compound & space group & system & method & remark & highest zone-center phonon [cm-1] & observed \\
\hline
CdMgBr2I2 & Pmm2 & - & PBE+D3(BJ) & without LO-TO splitting & 312 & - \\
AlN & - & sheet & r²SCAN & doubtful; without LO-TO splitting & 892 & - \\
thorutite (thorium titanate) & - & +1% [001] uniaxial strain & r²SCAN & without LO-TO splitting & 753 & unstrained ThTi2O6 (brannerite (monoclinic), C2/m): highest zone-centre phonon 765 cm⁻¹ (ceramic, Raman spectroscopy) \\
Ga2PAs & P3m1 & at 4.5 GPa & PBE+D3(BJ) & without LO-TO splitting & 381 & - \\
B4 magnesium oxide & - & +4.5% shear, axes [11$\bar{2}$0] and [1$\bar{1}$00] & PBEsol & without LO-TO splitting & 532 & unstrained MgO (rocksalt, Fm-3m): highest zone-centre phonon 396.5 cm⁻¹ (single crystal, 295 K, infrared reflectance) \\
zinc hexafluorostannate & Pm & - & SevenNet-0+D3(BJ) (machine-learned potential) & without LO-TO splitting & 593 & - \\
fluorite calcium fluoride & - & (111)-plane biaxial strain: +1% & r²SCAN & without LO-TO splitting & 324 & unstrained CaF2 (fluorite, Fm-3m): highest zone-centre phonon 323 cm⁻¹ (single crystal, 300 K, Raman spectroscopy) \\
Zn$_4$ZrSrSi$_4$ & P4mm & - & SevenNet-l3i5 (machine-learned potential) & doubtful: it relaxed to a cell whose proportions differ from the given one's by over 8%; without LO-TO splitting & 380 & - \\
ordered Sn$_{0.5}$Ge$_{0.5}$Se$_2$ & Cmmm & - & PBEsol & without LO-TO splitting & 206 & - \\
La2NP & R-3m & +1% biaxial strain in the (0001) plane, other dimensions held & PET-OMAD-S (machine-learned potential) & without LO-TO splitting & 390 & - \\
La2FeAlO6 & Fm-3m & - & MACE-MPA-0 (machine-learned potential) & without LO-TO splitting & 541 & - \\
Be3ZnO4 & I-42m & - & PBEsol & without LO-TO splitting & 786 & - \\
monoclinic lithium metaborate & - & uniaxial [001] strain of -2.25%, laterally clamped & PBEsol & without LO-TO splitting & 1469 & - \\
molybdenum disulfide & - & isolated sheet & Stillinger-Weber (force field) & without LO-TO splitting & 506 & - \\
2H-molybdenum ditelluride & P6$_3$/mmc & (0001)-plane biaxial strain: -1% & rev-vdW-DF2 & without LO-TO splitting & 286 & unstrained MoTe2 (P63/mmc): highest zone-centre phonon 290 cm⁻¹ (micro-Raman) \\
LuY$_3$Si$_6$N$_8$O$_6$ & Cm & - & MACE-MPA-0 (machine-learned potential) & without LO-TO splitting & 1070 & - \\
niccolite (nickel arsenide) & - & - & PBEsol & without LO-TO splitting & 295 & - \\
SnInCu & Cm & - & PET-OMat-S (machine-learned potential) & without LO-TO splitting & 152 & - \\
Cs2AgInCl6 double perovskite & Fm-3m & - & PBE+D3(BJ) & without LO-TO splitting & 271 & highest zone-centre phonon 298 cm⁻¹ (powder, Raman spectroscopy) \\
InGaSeTe & P3m1 & - & PET-MAD-S 1.6 (machine-learned potential) & without LO-TO splitting & 158 & - \\
Cu$_2$TaZr & Pmma & - & EAM (force field) & doubtful: it relaxed to a cell whose proportions differ from the given one's by over 8%; without LO-TO splitting & 271 & - \\
ordered W$_{0.5}$Mo$_{0.5}$O$_3$ & P4cc & -1.5% (100) biaxial strain, out-of-plane dimension fixed & r²SCAN & without LO-TO splitting & 1063 & - \\
Ni9Sn2Sb & I4/mmm & - & SevenNet-l3i5 (machine-learned potential) & without LO-TO splitting & 235 & - \\
wurtzite GaN & P63mc & +2.4% uniaxial strain along [1-100] & r²SCAN & without LO-TO splitting & 688 & unstrained GaN (P63mc): highest zone-centre phonon 692 cm⁻¹ (300 K, inelastic x-ray scattering) \\